With PET-OMAD-S (machine-learned potential), we obtain for Ti3Ir [Cmcm] an average volume per atom of 15.2 Å^3/atom. When Ti3Ir (Pm-3n) is measured, the volume is 15.71 Å³/atom (diffraction). With WC, we obtain for Pb2CuO4 [I4/mmm] an average DOS within approximately ±0.2 eV of the Fermi level of 0.414 states/eV per atom. Calculations on NaBeAs [P-6m2] with DFT (PBEsol) yield a formation energy of -0.36 eV atom⁻¹. Calculations on ScSn2 [Cmcm] with PET-OMAD-S (machine-learned potential) yield a lowest zone-center optical phonon frequency (negative if imaginary) of 56.84 cm⁻¹. Calculations on ordered Mg0.5Cd0.5Se [P-4m2] with DFT (r2SCAN) yield a lowest zone-center optical phonon frequency (negative if imaginary) of 40.53 cm⁻¹, an average high-frequency dielectric constant of 5.204 and a long-wavelength index of refraction (isotropic average) of 2.281. Calculations on Ca2V2O7 (calcium pyrovanadate) [C2/m] with r²SCAN+D3(BJ) yield an average volume per atom of 14.5 Å^3/atom. With DFT (PBEsol), we obtain for ordered Rb0.5Li0.5Cl [Cmcm] (remark: without LO-TO splitting) a top zone-centre optical mode of 379 cm⁻¹. With PET-MAD-S 1.6 (machine-learned potential), we obtain for YZrCu2Ge2 [P-6m2] a bulk modulus B of 114 GPa.